First-principles data

formula & symmetry & system & experiment & theory & remark & result \\
\hline
2H-tungsten diselenide & P6$_3$/mmc, no. 194 & +1.5% biaxial strain in the (0001) plane & unstrained WSe2 (P63/mmc): smallest direct gap 1.69 eV (0 K, reflectance of the A exciton) & rVV10 & - & computed E$_g$ (direct) 1.240 eV \\
Ba6HfO8 & Fm-3m & at 2 GPa & - & HSE06 & - & computed E$_g$ (direct) 3.881 eV \\
monoclinic Sc$_2$CuAgSe$_4$ & Cm, no. 8 & - & - & HISS & - & computed E$_g$ (direct) 2.282 eV \\
rhombohedral Pb$_2$MgN$_6$C$_6$O$_6$ & R$\bar{3}$, no. 148 & on the lattice of Ba2MgN6C6O6 & - & RS-DDH & - & computed E$_g$ (direct) 5.744 eV \\
wurtzite beryllium selenide & - & +1.5% biaxial strain in the (11-20) plane & unstrained BeSe (zincblende, F-43m): smallest direct gap 5.5 eV (direct gap at zone centre) & DD-r2SCANH & - & computed E$_g$ (direct) 5.456 eV \\
tetragonal BeZn$_3$O$_4$ & I$\bar{4}$2m, no. 121 & - & - & HISS & - & computed E$_g$ (direct) 4.355 eV \\
tetragonal gallium(III) selenide & I4$_1$md, no. 109 & +2.4% biaxial strain in the (001) plane, other dimensions held & unstrained Ga2Se3 (α, sphalerite, F-43m): smallest direct gap 2.1 eV & LDA & - & computed E$_g$ (direct) 1.636 eV \\
hexagonal silicon carbide & P$\bar{6}$m2, no. 187 & -1% uniaxial strain along [0001] & unstrained SiC (cubic, F-43m): smallest direct gap 6.0 eV (300 K) & HSE06 & - & computed E$_g$ (direct) 2.791 eV \\
orthorhombic GaAl$_2$P$_2$Sb & Imm2, no. 44 & - & - & HSEsol & - & computed E$_g$ (direct) 1.395 eV \\
CsK2Sb & Fm-3m & - & band gap 1.0 eV (cubic, p-type photocathode) & HSEsol & - & computed E$_g$ (direct) 1.494 eV \\
trigonal zinc oxide & P3m1, no. 156 & +2.4% biaxial strain in the (0001) plane, other dimensions held & unstrained ZnO (hexagonal, P63mc): band gap 3.3 eV & GW (G₀W₀@HSE06) & - & computed E$_g$ (direct) 2.822 eV \\
SrMgAsO4F & C2/c & - & - & B1WC & - & computed E$_g$ (direct) 5.863 eV \\
monoclinic In$_2$GeI$_4$ & C2/m, no. 12 & on the lattice of In2SnI4 & - & DSH & - & computed E$_g$ (direct) 2.600 eV \\
cubic NaCaSb & F$\bar{4}$3m, no. 216 & - & - & LDA & - & computed E$_g$ (direct) 1.863 eV \\
monoclinic AgBS$_2$ & C2/c, no. 15 & -3% biaxial strain in the (001) plane & - & ωB97X & - & computed E$_g$ (direct) 7.604 eV \\
Zn3MoN4 & I-42m & - & - & HISS & - & computed E$_g$ (direct) 3.643 eV; polycrystalline shear modulus in the Voigt-Reuss-Hill approximation 74.24 GPa; E$_{Hill}$ 194.4 GPa; C$_{11}$ 236.1 GPa; C$_{12}$ 134.8 GPa; C$_{13}$ 139.0 GPa \\
Li2BaP2 & I4/mmm & - & - & LDA & doubtful: the gap is so narrow that the bands may be crossed or inverted & computed E$_g$ (direct) 0.188 eV \\
hexagonal Mg$_2$ZnO$_3$ & P$\bar{6}$m2, no. 187 & - & - & GW (G₀W₀@r2SCAN) & - & computed E$_g$ (direct) 4.650 eV \\
tetragonal CsRb$_3$S$_2$ & P$\bar{4}$m2, no. 115 & - & - & HSEsol & - & computed E$_g$ (direct) 2.895 eV; reciprocal of the direction-averaged inverse hole effective mass 2.033 mₑ; polycrystalline shear modulus in the Voigt-Reuss-Hill approximation 7.54 GPa; E$_{Hill}$ 19.83 GPa; C$_{11}$ 27.55 GPa; C$_{12}$ 14.79 GPa \\
hexagonal indium(III) oxide & P6$_3$/mmc, no. 194 & - & In2O3 (Ia-3): optical gap 3.7 eV (roughly, the onset of strong absorption, above a weak onset, at an unstated temperature) & HSE06 & - & computed E$_g$ (direct) 2.651 eV \\
monoclinic bismuth bromide & C2/m, no. 12 & +1% biaxial strain in the (001) plane, other dimensions held & - & HISS & - & computed E$_g$ (direct) 3.751 eV \\
defect chalcopyrite cadmium thioaluminate & I$\bar{4}$, no. 82 & - & band gap 4.2 eV (tetragonal, approximate) & HSE06 & - & computed E$_g$ (direct) 3.999 eV \\
trigonal Al$_2$WO$_6$ & P$\bar{3}$1m, no. 162 & at 5 GPa & - & B3PW91 & - & computed E$_g$ (direct) 4.638 eV \\
rocksaline MgMoN$_2$ & - & -2% uniaxial strain along [0001] & - & TPSS & - & computed E$_g$ (direct) 1.586 eV \\
rhombohedral hafnium diselenide & R$\bar{3}$m, no. 166 & - & HfSe2 (1T, P-3m1): smallest direct gap 2.02 eV (reflectivity) & evGW0@PBEsol & - & computed E$_g$ (direct) 2.533 eV \\
half-Heusler TiPtGe & F$\bar{4}$3m, no. 216 & +3% biaxial strain in the (110) plane, other dimensions held & - & DSH+SOC & - & computed E$_g$ (direct) 2.080 eV \\
rhombohedral Zn$_2$TiSnO$_6$ & R3, no. 146 & on the lattice of Zn2TiGeO6 & - & PBE0+SOC & - & computed E$_g$ (direct) 5.798 eV \\
trigonal SrSbAsO$_6$ & P312, no. 149 & - & - & HSE06 & - & computed E$_g$ (direct) 5.201 eV \\
tetragonal Sr$_4$GeTe$_5$ & I4/mmm, no. 139 & on the lattice of Sr4SnTe5 & - & evGW0@r2SCAN & - & computed E$_g$ (direct) 1.597 eV \\
Sc2AsPSe6Te2 & P1 & - & - & HSE06 & - & computed E$_g$ (direct) 1.154 eV \\
rhombohedral BTO & - & - & BaTiO3 (tetragonal, P4mm): smallest direct gap 3.05 eV (single crystal, 298 K, from k^2 extrapolation, optical absorption edge) & GW (G₀W₀@HSE06) & - & computed E$_g$ (direct) 4.601 eV \\
InCl & Cmcm & -0.75% biaxial strain in the (001) plane & - & HSE06 & - & computed E$_g$ (direct) 1.812 eV \\